Compound, Symmetry, System, Theory, Remark, Mean atomic volume [Å³ per atom], experimental value
In2Cu2Au2NiCo, P-4m2, "(1,1) superlattice", MACE-MPA-0 (machine-learned potential), not the ground state; doubtful: it relaxed to a cell whose proportions differ from the given one's by over 8%, 15, -
BiInMnHf6, P-6, -, r2SCAN, -, 21, -
Y5C, R-3m, -, MACE-MPA-0 (machine-learned potential), -, 28, -
In2ZnGeAs2P2, P-42_1m, "(2,2) superlattice", HSE06, -, 24, -
TiHfCa2Sb4, P2_1/m, "(2,2) superlattice", PET-OMat-S (machine-learned potential), -, 27, -
MgSiAsP, I2_12_12_1, "(1,1) superlattice", PBEsol, -, 22, -
Sc3InSe6, R3, -, PBEsol, -, 24, -
IrGe, P6_3/mmc, -, PET-MAD-S 1.6 (machine-learned potential), -, 16, IrGe (Pnma): volume = 15.37 Å³/atom (diffraction)
NiCoSi2, Pmn2_1, "(2,2) superlattice", PBEsol, -, 12, -
CdPt2Ca2, Immm, -, HSE06, -, 23, -
FeZr6Se2, P-62m, -, rVV10, -, 20, -
AgRhZr4, Cmmm, -, PBEsol, -, 20, -